Calculations on Mg2Cd4S3Se3 [P3m1] (at 2 GPa) with HSE06@PBE yield a calculated bandgap of 1.9 eV.

Calculations on PbCu2MgTe4 [I-4] with PBE yield an average DOS within approximately ±0.2 eV of the Fermi level of 0.430 states/eV per atom.

With r²SCAN, we obtain for Ir2GeSi2 [I4/mmm] (+2.25% biaxial strain in the (001) plane) a volume of 16 Å³ per atom.

With PET-OMAD-S (machine-learned potential), we obtain for ZnCdCs6Br10 [I-42m] an enthalpy of formation of -1.6 eV per atom.

Calculations on Mo2TaTi [Pmmm] with PBE yield a volume of 16 Å³ per atom.

With r²SCAN, we obtain for PbCuPt2 [Fm-3m] an average DOS within approximately ±0.2 eV of the Fermi level of 0.468 states/eV per atom and an average electron speed at the Fermi level of 7.910 10⁵ m/s.

Calculations on HfSi4C5 [R3m] with rev-vdW-DF2 (remark: doubtful: it includes the strain energy of another functional's geometry) yield an enthalpy of formation of -0.2 eV per atom.

Calculations on MnSiO4 [Cmmm] with PET-OMat-S (machine-learned potential) (remark: not the ground state; without LO-TO splitting) yield a highest Γ-point phonon frequency of 812 cm-1.

With r²SCAN, we obtain for HfSiO4 [P-6m2] (+2% biaxial strain in the (10-10) plane) a low-frequency dielectric constant of 4. Experimentally, unstrained HfSiO4 (I41/amd) has a static permittivity of 9.71 (powder, LCR meter at 1 MHz).

Calculations on Fe2Sr3O5 [Immm] with MACE-MPA-0 (machine-learned potential) yield a volume of 15 Å³ per atom.

Calculations on 4H-SiC (at 5 GPa) with GFN1-xTB (tight binding) yield a calculated bandgap of 2.4 eV. When SiC (4H, P63mc) at ambient pressure is measured, the band gap is 3.2 eV (298 K).

Calculations on InCu3 [P-3m1] with vdW-DF yield an average electron speed at the Fermi level of 9.699 10⁵ m/s.

With GLLB-SC, we obtain for AlNaTe2 [I4/mcm] (-1.5% biaxial strain in the (001) plane, other dimensions held) an electron effective mass of 0.31 m0.

Calculations on CoMo2S4 [C2/m] (-0.75% biaxial strain in the (010) plane) with PBE yield an a-axis length of 12.30 Å, a b of 3.217 Å, a length of lattice vector c of 5.876 Å, a D_calc of 5.965 g/cm^3, an average distance from each atom to its closest neighbor of 2.323 Å and a minimum first-shell coordination distance d_min of Mo of 2.365 Å. When CoMo2S4 (C2/m) is measured, a = 13.091, b = 3.277, c = 5.897 Å (diffraction, on the paper's own axes).

Calculations on GeSiC2 [R3m] with r²SCAN yield a calculated bandgap of 1.5 eV.

Calculations on Nb5TaN6 [Cm] (+3% biaxial strain in the (001) plane) with PBE yield a volume of 11 Å³ per atom.

With WC, we obtain for NiW [R-3m] an average DOS within approximately ±0.2 eV of the Fermi level of 1.082 states/eV per atom and an average electron speed at the Fermi level of 4.295 10⁵ m/s.

Calculations on Al5P3As2 [I-4m2] with LDA (remark: without LO-TO splitting) yield a highest Γ-point phonon frequency of 468 cm-1.

With PBE, we obtain for SnAg3 [Pm-3m] a B_0 of 79 GPa.

With AM05, we obtain for Sn2Cu3Ni3 [R-3m] (at 8 GPa) a calculated bandgap of 0.0 eV.

Calculations on TaTiO4 [P-4m2] (at 8 GPa) with RPBE yield an average DOS within approximately ±0.2 eV of the Fermi level of 0.673 states/eV per atom, a spin polarisation near the Fermi level of 85.58 % and a max. atomic spin moment m_s of 0.568 μ_B.

With PBEsol, we obtain for PtFe3B4 [Pm] (on the lattice of Fe3CoB4) a magnetic moment per atom of 0.3 μ_B/atom.

Calculations on Pb3Ba [R-3m] (+2% uniaxial strain along [0001], other dimensions held) with LDA yield an average distance from each atom to its closest neighbor of 3.348 Å, a minimum first-shell coordination distance d_min of Ba of 3.594 Å and a largest Ba–ligand distance in the first coordination shell of 3.659 Å.

Calculations on PtTe2 [P-3m1] (-2% biaxial strain in the (10-10) plane) with rev-vdW-DF2 yield a volume of 25 Å³ per atom. When unstrained PtTe2 (P-3m1) is measured, the volume is 24.43 Å³/atom (diffraction).

With optB88-vdW, we obtain for Sn2S2TeSe [P3m1] an average DOS within approximately ±0.4 eV of the Fermi level of 0.283 states/eV per atom.

Calculations on NiCoPd2Ge2 [P-6m2] with PBEsol yield an average DOS within approximately ±0.2 eV of the Fermi level of 0.588 states/eV per atom.

With PBEsol, we obtain for TaSb2VO10 [Amm2] (+2.25% biaxial strain in the (010) plane, other dimensions held) an average distance from each atom to its closest neighbor of 1.854 Å, a minimum first-shell coordination distance d_min of Sb of 1.903 Å and a largest Sb–ligand distance in the first coordination shell of 2.028 Å.

Calculations on SnCo3Nb3GeSi2 [Pm] with r²SCAN yield an a-axis length of 6.153 Å, a b of 3.596 Å, a length of lattice vector c of 6.993 Å, a D_calc of 7.547 g/cm^3, an average distance from each atom to its closest neighbor of 2.382 Å and a conventional unit-cell parameter β of 91.16 °.

Calculations on AlGa4InN6 [Cm] (-2% biaxial strain in the (010) plane) with HSE06@PBE yield a calculated bandgap of 3.0 eV.

With PBE, we obtain for Zr2O3S [Pmm2] (-1% biaxial strain in the (001) plane) an electron effective mass of 0.66 m0.

With LDA, we obtain for CuLi2O2 [Imm2] a volume of 10 Å³ per atom. Experimentally, CuLi2O2 (Immm) has a volume of 9.80 Å³/atom (diffraction).

With PBE, we obtain for RuMoWB2 [Cmmm] a calculated bandgap of 0.0 eV.